At the GGA-PBE level, hexagonal CdS (cadmium sulfide) (P6$_3$mc) (using the CdSe cell parameters) (remark: without LO-TO splitting) shows a highest zone-center phonon of 231 cm⁻¹. In experiments on CdS (F-43m), the highest zone-centre phonon is 246 cm⁻¹ (film, 4.1 nm, 100 K, in situ resonant Raman).
According to PET-OMat-S (machine-learned potential), MgSn3 (P63/mmc) (remark: without LO-TO splitting) has a highest zone-center phonon of 153 cm⁻¹.
At the EAM (force field) level, fct CoPt (remark: without LO-TO splitting) shows a highest zone-center phonon of 245 cm⁻¹.
At the GGA-PBEsol level, orthorhombic HfSiO$_4$ (hafnium silicate) (Cmmm) (remark: without LO-TO splitting) shows a highest zone-center phonon of 853 cm⁻¹. Measurements on HfSiO4 (I41/amd) find a highest zone-centre phonon of 1018 cm⁻¹ (Raman spectroscopy).
At the DFT-LDA level, hexagonal ordered Ge$_{0.75}$Si$_{0.25}$ (P$\bar{6}$m2) (remark: without LO-TO splitting) shows a highest zone-center phonon of 402 cm⁻¹.
According to PET-OMat-S (machine-learned potential), tetragonal TaCoAl$_2$ (P4/mmm) (remark: without LO-TO splitting) has a highest zone-center phonon of 385 cm⁻¹.
According to MACE-MPA-0 (machine-learned potential), ZnSiN2 (R3m) (+0.5% biaxial strain in the (0001) plane) (remark: without LO-TO splitting) has a highest zone-center phonon of 961 cm⁻¹.
At the GGA-PBE level, Li2TiMoO6 (R3, No. 146) (on the lattice of Li2SnMoO6) (remark: without LO-TO splitting) shows a highest zone-center phonon of 853 cm⁻¹.
At the GGA-PBEsol level, chalcopyrite copper gallium diselenide (I$\bar{4}$2d) (pressurized to 2 GPa) (remark: without LO-TO splitting) shows a highest zone-center phonon of 254 cm⁻¹. When CuGaSe2 (I-42d) at ambient pressure is measured, the highest zone-centre phonon is 257 cm⁻¹ (polarised infrared reflectivity).
At the r2SCAN meta-GGA level, K4CdP2 (R-3m) (-1.6% uniaxial strain along [11-20]) (remark: without LO-TO splitting) shows a highest zone-center phonon of 344 cm⁻¹. In experiments on unstrained K4CdP2 (R-3m), the highest zone-centre phonon is 355 cm⁻¹ (powder, far-infrared absorption).
At the PET-OMat-S (machine-learned potential) level, Pt6GeSi2 (P-6) (remark: without LO-TO splitting) shows a highest zone-center phonon of 354 cm⁻¹.
At the PBE+D3(BJ) level, zinc-blende copper(I) chloride (biaxially strained by -1.5% in the (110) plane) (remark: without LO-TO splitting) shows a highest zone-center phonon of 184 cm⁻¹. Measurements on unstrained CuCl (F-43m) find a highest zone-centre phonon of 173 cm⁻¹ (single crystal, 80 K, Raman).